Li4Cl3Br in C2/m, +1.2% biaxial strain in the (010) plane / GGA-PBEsol / strain energy E_s 0.884 meV per atom / average of the two in-plane principal stresses (tension taken as positive) 0.815 GPa
SiGe in R-3m, -1% biaxial strain in the (0001) plane / PET-MAD-S 1.6 (machine-learned potential) / strain energy E_s 2.428 meV per atom / average of the two in-plane principal stresses (tension taken as positive) -1.849 GPa
tetragonal potassium lanthanum tin oxide KLaSn2O6 in P4/mmm / GGA-PBEsol (remark: doubtful) / orientationally averaged effective hole mass (harmonic average) 2.062 m_0
monoclinic tin cadmium magnesium selenide Sn3CdMgSe5 in Cm / HSE06@PBE / calculated energy band gap 0.74 eV
orthorhombic Fe-Co-Pt-Ni compound Fe3CoPt3Ni5 in Pmm2 / PW91 / magnetic moment 1.21 μ_B/atom
GaTe in P63mc / PBE+D3(BJ) / volume per atom 29.9 Å³/atom [experimental value: GaTe (C2/m): volume 29.94 Å³/atom (diffraction)]
Ta2CrN3 in P-6 / TPSS (remark: doubtful: it includes the strain energy of another functional's geometry) / E_form -0.79 eV/atom
orthorhombic tin silicide SnSi11 in Pmm2, on the lattice of GeSi11 / GFN1-xTB (tight binding) (remark: doubtful: the gap is so narrow that the bands may be crossed or inverted) / calculated energy band gap 0.08 eV